First-principles data

| formula | space group | case | method | remark | result | experimental value |
|---|---|---|---|---|---|---|
| chalcopyrite CuAlS2 | I-42d, tetragonal | substitutional Ti on the Cu site, 1/8 substitution | DFT-r2SCAN | - | energy of substitution 0.97 eV | - |
| CuAgCdGeSe2Te2 | P1 | - | DFT-HSE06 | - | computed energy band gap 0.76 eV | - |
| Bi8Se5Cl | Cm | close pair | GFN1-xTB (tight binding) | doubtful: it relaxed to a cell whose proportions differ from the given one's by over 8% | E_int of the pair (< 0 for attraction) -0.230 eV | - |
| KRuO4 | I41/a | - | DFT-r2SCAN | - | a-axis lattice constant 5.636 Å; c lattice constant 12.65 Å; crystallographic density D_x 3.373 g/cm³; average nearest-neighbour interatomic distance 1.902 Å; shortest interatomic distance 1.725 Å | a = 5.611, c = 12.959 Å (280 K, neutron powder diffraction), density 3.32 g/cm³ |
| CaMgF4 | C2/c, monoclinic | - | DFT-HSE06 | - | a-axis lattice constant 6.950 Å; unit-cell parameter b 10.93 Å; c lattice constant 5.095 Å; crystallographic density D_x 3.125 g/cm³; average nearest-neighbour interatomic distance 2.014 Å; conventional unit cell angle β 129.6 deg | - |
| LaS2 | Pnma, orthorhombic | substitutional Se on the S site (site 2 of 3), 1/32 substitution | evGW@r²SCAN | - | computed width of the largest electronic gap close to E_F 1.475 eV; computed gap between the highest occupied and lowest unoccupied levels 1.475 eV | - |
| Ti8Ta6Al | R-3, rhombohedral | (10-11) face, 11.8 Å thick layer | DFT-HSE06 | doubtful: it includes the strain energy of another functional's geometry | γ_surf 2.39 J/m^2 | - |
| CaPt2O4 | P42/mmc, tetragonal | substitutional Cu on the Pt site, 1/8 substitution | SevenNet-l3i5 (machine-learned potential) | - | energy of substitution -0.09 eV | - |